{"compound": "cubic EuGa", "space_group": "Pm3̄m", "method": "DFT (PBE)", "formation energy [eV per atom]": -0.49}
{"compound": "monoclinic RbMnF₄", "space_group": "C2/c", "method": "r2SCAN meta-GGA", "remark": "the magnetic order is undecided", "magnetic moment [μB per atom]": 0.67}
{"compound": "tapiolite-(Mn) (manganese(II) tantalate)", "measured": "MnTa2O6 (Pbcn): volume = 11.71 Å³/atom (diffraction)", "method": "r2SCAN meta-GGA", "volume [Å³ per atom]": 11.8}
{"compound": "tetragonal ThPa₄P₅", "space_group": "I4/m", "method": "r2SCAN meta-GGA", "bulk modulus [GPa]": 132}
{"compound": "hexagonal RbTe", "space_group": "P6̄2m", "method": "HSE06 hybrid DFT", "computed least direct gap [eV]": 1.73}
{"compound": "orthorhombic Li₅Cr₃O₈", "space_group": "F222", "method": "r2SCAN+U", "computed band gap [eV]": 0.00}
{"compound": "orthorhombic Hf₂SnO₆", "space_group": "Pnnm", "system": "start: r²SCAN", "method": "G0W0@r2SCAN", "least direct gap by G0W0 from r2SCAN [eV]": 5.36, "excess of the least direct gap over the band gap by G0W0 from r2SCAN [eV]": 0.00}
{"compound": "triclinic BaBeSi₂Te₆", "space_group": "P1", "method": "HSEsol", "computed band gap [eV]": 1.90}
{"compound": "monoclinic (NO₂)CoNF₄", "space_group": "Cm", "method": "r2SCAN+U+rVV10", "volume [Å³ per atom]": 12.8}
{"compound": "trigonal Li₂BaO₂", "space_group": "P3̄m1", "method": "r2SCAN meta-GGA", "magnetic moment [μB per atom]": 0.00}
{"compound": "orthorhombic Mg₂PtO₄", "space_group": "Cmmm", "system": "gap: HSE06", "method": "the Bethe-Salpeter equation (on r2SCAN's bands, from HSE06's gap)", "photon energy of the first bright exciton (counted from HSE06's gap) [eV]": 3.62}
{"compound": "tetragonal UAs₂ (uranium diarsenide)", "space_group": "P4/nmm", "method": "DFT (PBE)", "density [g/cm³]": 10.13, "energy above competing phases [meV/atom]": -53, "cohesive energy [eV/atom]": 4.73, "states at Fermi level [per eV per atom]": 1.71}
{"compound": "cristobalite-type germanium oxide", "space_group": "P4₁2₁2", "measured": "GeO2 (amorphous, vitreous): density = 3.637 g/cm³ (298 K); GeO2 (rutile, P42/mnm): cohesive energy = 340.9 kcal/mol", "method": "DFT (PBE)", "density [g/cm³]": 3.66, "energy above competing phases [meV/atom]": 7, "cohesive energy [eV/atom]": 4.91}
{"compound": "monoclinic BaSb", "space_group": "C2/m", "method": "r2SCAN meta-GGA", "magnetic moment [μB per atom]": 0.00}
{"compound": "BaSnTeO6", "space_group": "P312", "method": "r2SCAN meta-GGA", "volume [Å³ per atom]": 15.9}
{"compound": "triclinic S₈O (cyclooctasulfur oxide)", "space_group": "P1̄", "measured": "S8O (Pca21): density = 2.13 g/cm³", "method": "r2SCAN+D4", "density [g/cm³]": 2.02, "energy above competing phases [meV/atom]": 73}
{"compound": "NdCuSb2", "space_group": "P4/nmm", "measured": "volume = 23.15 Å³/atom (diffraction)", "method": "r2SCAN meta-GGA", "volume [Å³ per atom]": 24.1}
{"compound": "monoclinic Na₃Ni₂O₅", "space_group": "C2/m", "method": "r2SCAN meta-GGA", "largest atomic moment [μB]": 0.94, "magnetisation [T]": 0.15, "size of the spin polarisation at Fermi level [%]": 32, "lead of parallel spins over the best other order [meV per magnetic atom]": 7}
{"compound": "tetragonal KMgAs", "space_group": "P4/nmm", "method": "r2SCAN meta-GGA", "computed least direct gap [eV]": 1.83}
{"compound": "orthorhombic Sr₄Mg₂PdGe₃", "space_group": "Immm", "method": "r2SCAN meta-GGA", "volume [Å³ per atom]": 27.4}
{"compound": "monoclinic FeB₂O₃F₂", "space_group": "Cm", "method": "a learned potential, which relaxed it where DFT didn't", "volume, as a learned potential alone relaxes it [Å³ per atom]": 9.86, "formation energy, as a learned potential alone relaxes it [eV per atom]": -2.609, "energy above rivals, as a learned potential alone relaxes it [meV per atom]": 7}
{"compound": "hexagonal PaCoGeH₂", "space_group": "P6̄m2", "method": "r2SCAN+rVV10", "formation energy [eV per atom]": -0.39}
{"compound": "SrLaFe2O6", "space_group": "C2/m", "method": "r2SCAN+U", "volume [Å³ per atom]": 11.8}
{"compound": "tetragonal Mn₅SiB₂", "space_group": "I4/mcm", "measured": "saturation moment per atom = 0.7664 μB (polycrystal, 5 K, SQUID magnetometry)", "method": "r2SCAN meta-GGA", "largest atomic moment [μB]": 2.39, "magnetisation [T]": 1.39, "size of the spin polarisation at Fermi level [%]": 45, "lead of parallel spins over the best other order [meV per magnetic atom]": 56.5}
{"compound": "LiTl2VBr6", "space_group": "C2/m", "method": "r2SCAN+rVV10", "formation energy [eV per atom]": -1.20}
{"compound": "BeC2O4", "space_group": "I4/mcm", "method": "r2SCAN+rVV10", "formation energy [eV per atom]": -1.62}
{"compound": "spinel cadmium aluminum sulfide", "space_group": "Fd3̄m", "measured": "CdAl2S4 (I-4): volume = 22.82 Å³/atom (diffraction)", "method": "r2SCANh", "volume [Å³ per atom]": 19.4}
{"compound": "monoclinic Fe₃IrSb₈", "space_group": "P2/m", "method": "r2SCAN meta-GGA", "computed band gap [eV]": 0.00}
{"compound": "rhombohedral OsBeB₃", "space_group": "R3m", "method": "r2SCAN meta-GGA", "density [g/cm³]": 9.08, "cohesive energy [eV/atom]": 6.00, "states at Fermi level [per eV per atom]": 0.52}
{"compound": "rhombohedral TlAsF₆ (thallium(I) hexafluoroarsenate)", "space_group": "R3̄", "method": "r2SCAN meta-GGA", "formation energy [eV per atom]": -2.34}
{"compound": "tetragonal YbIBr", "space_group": "I4/m", "method": "r2SCAN+rVV10", "density [g/cm³]": 5.37, "energy above competing phases [meV/atom]": 23, "cohesive energy [eV/atom]": 3.66}
{"compound": "monoclinic Ba₂Co₂O₅", "space_group": "P2₁", "method": "r2SCAN+U", "volume [Å³ per atom]": 15.3}